Q: What does SG4 give for BaSi2 (barium disilicide) (space group #212)?
A: The volume is 24.4 Å³ per atom.
In experiments on BaSi2 (P-3m1), the volume is 25.20 Å³/atom (diffraction).

Task: estimate the PBEsol+U result for AlHf2O (space group #194).
Answer: volume 15.1 Å³ per atom